We ran r2SCAN meta-GGA on LaSr4 (R-3m, rhombohedral) and found that its calculated density is 3.227 g/cc, its mean NN distance is 3.963 angstrom, its a-axis length is 6.593 angstrom, its unit-cell edge length c is 20.07 angstrom and its La-site bond length averaged over the 8 nearest neighbours is 4.005 angstrom.

We ran N12 on Cl5Cs2GeI (I4mm, tetragonal) (remark: without LO-TO splitting) and found that its top zone-centre optical mode is 294 cm^-1.

When CuGa3As2Se2 (P-4m2) is calculated with DFT-LDA, the calculated band gap is 0.00 eV.

We ran AM05 on Ga2S4Zn (P-42m, tetragonal) and found that its lowest zone-centre optic mode frequency (negative when imaginary) is 100.2 cm^-1.

We ran r2SCAN meta-GGA on NaInTe2 (P-3m1) and found that its atomic volume is 30.3 Å³ per atom. Experiment gives NaInTe2 (I4/mcm) a volume of 31.53 Å³/atom (diffraction).

We ran DFT (PBEsol) on VCu (Pmma) and found that its formation energy from the elements is 0.10 eV per atom.

When Ge2Sb2SnTe6 (R3m, rhombohedral) (at p = 4 GPa) is calculated with MS-PBEl, the electronic DOS in a window of about ±0.4 eV centered on the Fermi energy is 0.277 states/eV per atom.

We ran DFT (PBEsol) on CuO2Sn (P63/mmc, hexagonal) and found that its formation energy from the elements is -0.62 eV per atom.

We ran HSEsol on CaSnSeTe (Pmm2) and found that its calculated band gap is 0.46 eV.

When Ag4Zn (Immm, orthorhombic) is calculated with BEEF-vdW, the formation energy from the elements is -0.01 eV per atom.

We ran r2SCAN meta-GGA on AgY (Cmcm, orthorhombic) (remark: without LO-TO splitting) and found that its top zone-centre optical mode is 146 cm^-1.

We ran rigid-ion Morse (force field) on Zn2ZrTiO6 (R3) and found that its C44 is 100.4 GPa, its ν (Hill average) is 0.284, its polycrystalline longitudinal elastic wave velocity v_l is 7.645 km s⁻¹, its isotropic aggregate V_S is 4.200 km s⁻¹ and its Debye temperature Θ_D from the average sound velocity is 630.5 K.

When Cr2MnMo3V6 (Cmmm, orthorhombic) (+2.4% strain along the [010] axis, no transverse cell relaxation) is calculated with PET-OMat-S (machine-learned potential), the strain energy per atom is 6.440 meV/atom and the uniaxial stress (tension positive) is 6.285 GPa.

We ran DFT (PBEsol) on I4In2Sr (C2/m, monoclinic) (at p = 4 GPa) and found that its low-frequency dielectric constant is 25.7.

We ran HSE06 hybrid DFT on ZrPtGe (F-43m) (-4.5% biaxial strain in the (001) plane) and found that its calculated band gap is 1.39 eV.

We ran SevenNet-0 (machine-learned potential) on Cd3HgSSe3 (Cm, monoclinic) and found that its Debye temperature Θ_D from the average sound velocity is 164.1 K.